{"compound": "YInHfTe₅", "space_group": "No. 107", "method": "r²SCAN+rVV10", "cell volume per atom [Å³/atom]": 29.1}
{"compound": "Rb₂VI₄Cl₂", "space_group": "No. 12", "method": "r²SCAN+U+rVV10", "remark": "the magnetic order is undecided", "site magnetic moment (max.) [μ_B]": 1.03, "saturation magnetization [T]": 0.00, "FM stabilisation energy against the most favourable competing order [meV per magnetic atom]": -1}
{"compound": "TiMoN2", "space_group": "P63/mmc", "method": "r²SCAN", "shear modulus G [GPa]": 138, "E [GPa]": 363}
{"compound": "PaNiSn (210) surface", "space_group": "No. 216", "method": "r²SCAN", "workfunction [eV]": 3.55}
{"compound": "Mg₂MnSnO₆", "space_group": "No. 148", "method": "r²SCAN+U+rVV10", "remark": "the magnetic order is undecided", "site magnetic moment (max.) [μ_B]": 2.71, "saturation magnetization [T]": 0.34, "FM stabilisation energy against the most favourable competing order [meV per magnetic atom]": 0.0}
{"compound": "Al₂MoO₆", "space_group": "No. 162", "method": "AFQMC on cohesion (with the RPA's size correction)", "AFQMC cohesive energy [eV/atom]": 5.95, "relative correlation contribution to the cohesive energy [%]": 44}
{"compound": "spinel Cu₂GeO₄", "space_group": "No. 141", "method": "r²SCAN+U+rVV10", "bulk modulus B0 [GPa]": 138}
{"compound": "BaYGaO₄", "space_group": "No. 62", "system": "spin polarisation off", "method": "r²SCAN+U", "calculated density [g/cm3]": 6.31}
{"compound": "Zr3Mo4Se14", "space_group": "P312", "method": "r²SCAN+rVV10", "calculated density [g/cm3]": 5.85, "signed distance to the hull of all other phases (positive above) [meV atom⁻¹]": 15, "E_coh per atom [eV/atom]": 4.89}
{"compound": "In₂V₂Te₅", "space_group": "No. 63", "method": "r²SCAN+rVV10", "site magnetic moment (max.) [μ_B]": 2.33, "saturation magnetization [T]": 0.00, "magnitude of the spin polarisation P at the Fermi energy [%]": 0.00, "FM stabilisation energy against the most favourable competing order [meV per magnetic atom]": -45}
{"compound": "ScNiSi₂ (131) surface", "space_group": "No. 63", "system": "spin polarisation off", "method": "r²SCAN", "workfunction [eV]": 4.34}
{"compound": "TaNb2Se5", "space_group": "P21/c", "method": "r²SCAN+rVV10", "formation energy [eV/atom]": -1.01}
{"compound": "Zn₂OS", "space_group": "No. 143", "method": "r²SCAN+rVV10", "calculated density [g/cm3]": 4.84, "signed distance to the hull of all other phases (positive above) [meV atom⁻¹]": 57, "E_coh per atom [eV/atom]": 3.59}
{"compound": "monoclinic silver(II) oxide", "lab value": "volume 13.25 Å³/atom (diffraction)", "method": "r²SCAN", "cell volume per atom [Å³/atom]": 13.5}
{"compound": "NiF4", "space_group": "C2/m", "method": "r²SCAN+U+rVV10", "calculated density [g/cm3]": 4.12, "D(EF) [per eV per atom]": 0.287}
{"compound": "SrNbN3", "space_group": "Immm", "method": "r²SCAN", "formation energy [eV/atom]": -0.96}